Compound & Symmetry & System & Functional & Remark & Result & lab value \\
\hline
magnesium monoxide (MgO) & P4$_{2}$/mnm, #136 & -1% strain applied along the [110] axis & HSE06 & - & theoretical minimum direct band gap 5.046 eV & unstrained MgO (rock salt, Fm-3m): band gap 7.7 eV \\
spinel ZnV$_{2}$O$_{4}$ & - & - & PBEsol+SOC & not the ground state & total magnetic moment per atom 0.56 μ_B/atom & - \\
BaGeAs$_{2}$O$_{8}$ & C2/m, #12 & - & r²SCAN & without LO-TO splitting & top zone-centre optical mode 934 cm-1 & - \\
W$_{4}$TaN$_{5}$ & P$\bar{6}$m2, #187 & - & MACE-MPA-0 (machine-learned potential) & - & lowest ω$_{opt}$(Γ) (< 0 if imaginary) 67.23 cm-1 & - \\
Cd$_{2}$HfO$_{4}$ & C2/m, #12 & (001) plane strained biaxially by +1.5% & r²SCAN & - & lowest ω$_{opt}$(Γ) (< 0 if imaginary) 55.20 cm-1 & - \\
Sr4Te3 & R-3m & +1% uniaxial strain along [11-20] & PBEsol & - & V/N 39.7 A^3/atom & - \\
In$_{2}$SrF$_{4}$ & I4/mmm, #139 & - & LDA & - & V/N 17.0 A^3/atom & - \\
InGa2BN4 & R3m & - & PBEsol & - & theoretical band gap 0.88 eV & - \\
Sc$_{2}$GaAl$_{3}$N$_{6}$ & P3m1, #156 & - & r²SCAN & without LO-TO splitting & top zone-centre optical mode 791 cm-1 & - \\
Mg$_{2}$Zn$_{5}$O$_{7}$ & R3m, #160 & - & r2SCAN+rVV10 & - & V/N 11.7 A^3/atom & - \\
TaTi$_{2}$Al$_{4}$ & I4/mmm, #139 & - & PET-MAD-S 1.6 (machine-learned potential) & - & elastic stiffness c44 75.46 GPa; ν$_{H}$ 0.234; longitudinal wave speed c$_{L}$ in a polycrystal 6.252 km/s; transverse acoustic velocity v$_{T}$ in polycrystalline form 3.684 km/s; Debye temperature Θ$_{D}$ from the average sound velocity 481.7 K & - \\
ordered MoSe$_{0.5}$Te$_{1.5}$ & Pm, #6 & -1.5% strain applied along the [100] axis & HSE06+D3(BJ) & - & V/N 22.4 A^3/atom & - \\
ordered PbSnSeTe$_{0.5}$S$_{0.5}$ & Cm, #8 & - & LDA & - & theoretical minimum direct band gap 0.147 eV & - \\
InHf2Ti & P4/mmm & - & HSE06 & - & theoretical band gap 0.00 eV & - \\
ordered Mo$_{0.25}$W$_{0.75}$ & P2/m, #10 & - & r2SCAN+D3(BJ)-ATM & - & mean density of states in a window of roughly ±0.2 eV centred on E$_{F}$ 0.427 states/eV per atom; average v$_{F}$ 7.982 10⁵ m/s; intraband plasma frequency ω$_{p}$ (isotropic average) 7.662 eV; bulk resistivity × MFP, directional mean 8.060 10⁻¹⁶ Ω m² & - \\
antiperovskite Ca$_{3}$SnO & Pm$\bar{3}$m, #221 & (111) plane strained biaxially by -0.75% & HSE06 & - & V/N 22.2 A^3/atom & unstrained Ca3SnO (Pm-3m): volume 22.59 Å³/atom (diffraction) \\
TaNi2Al & P4/mmm & - & HSE06 & without LO-TO splitting & top zone-centre optical mode 312 cm-1 & - \\
Al$_{7}$P$_{6}$Sb & R3m, #160 & - & HISS & - & theoretical band gap 0.60 eV & - \\
Zr2TiRh9 & P-3m1 & - & PBEsol & - & lowest ω$_{opt}$(Γ) (< 0 if imaginary) 106.9 cm-1 & - \\
ordered AlP$_{0.25}$As$_{0.5}$Sb$_{0.25}$ & R3m, #160 & +1% strain applied along the [0001] axis & r²SCAN & - & lowest ω$_{opt}$(Γ) (< 0 if imaginary) 53.42 cm-1; mean κ$_{lat}$ (T = 300 K) 35.83 W/mK; lattice thermal conductivity perpendicular to the c axis at 300 K 43.11 W/mK; isotropic average of the lattice thermal conductivity tensor at 300 K in the absence of isotopic disorder 36.19 W/mK & - \\
AgHgInS3 & Cm & - & HSE06 & - & theoretical minimum direct band gap 0.845 eV & - \\
InBi$_{2}$AsTa$_{4}$O$_{16}$ & P1, #1 & - & HSE06 & doubtful: it includes the strain energy of another functional's geometry & alloy formation enthalpy from the P$\bar{1}$ parent compounds InBiTa$_{2}$O$_{8}$ and BiAsTa$_{2}$O$_{8}$ 10.08 meV per atom & - \\
SrLaAuS$_{3}$ & Cmcm, #63 & - & PBEsol & without LO-TO splitting & top zone-centre optical mode 284 cm-1 & - \\
MgHf$_{3}$C & Pm$\bar{3}$m, #221 & lattice parameters set to MgTi$_{3}$C values & LDA & - & mean density of states in a window of roughly ±0.2 eV centred on E$_{F}$ 0.411 states/eV per atom & - \\
ZrSn$_{2}$S$_{3}$Se$_{3}$ & P3m1, #156 & - & PET-OMat-S+D3(BJ) (machine-learned potential) & - & E$_{form}$ -0.82 eV atom⁻¹ & - \\
BaMgZnGa$_{2}$ & I$\bar{4}$m2, #119 & +2% strain applied along the [110] axis & r2SCAN+D3(BJ) & - & theoretical band gap 0.00 eV & - \\
YCuS$_{2}$ & P$\bar{4}$2$_{1}$m, #113 & - & r²SCAN & - & effective mass of electrons 0.40 m_0 & - \\
CsCdBi & P4/nmm, #129 & applied [100]–[001] shear of +1.8% & r²SCAN & - & lowest ω$_{opt}$(Γ) (< 0 if imaginary) 13.72 cm-1 & - \\
LiZn$_{2}$GaO$_{4}$ & I$\bar{4}$2m, #121 & - & PBEsol & - & E$_{form}$ -1.76 eV atom⁻¹ & - \\
MgRh$_{2}$ & Fd$\bar{3}$m, #227 & - & PET-OMat-S (machine-learned potential) & - & polycrystalline shear modulus in the Voigt-Reuss-Hill approximation 64.27 GPa; isotropic Young's modulus in the Voigt–Reuss–Hill (VRH) scheme 169.5 GPa; elastic stiffness c11 213.6 GPa; elastic stiffness c12 127.3 GPa; elastic stiffness c44 83.93 GPa; ν$_{H}$ 0.319 & - \\
Ta$_{2}$ZrMoP$_{4}$ & Pmm2, #25 & - & r²SCAN & - & mean density of states in a window of roughly ±0.2 eV centred on E$_{F}$ 0.234 states/eV per atom & - \\
CsRbSnBrCl$_{3}$I$_{2}$ & C2, #5 & - & SevenNet-0 (machine-learned potential) & - & maximum zone-centre vibrational frequency of the computational cell 256.1 cm-1 & - \\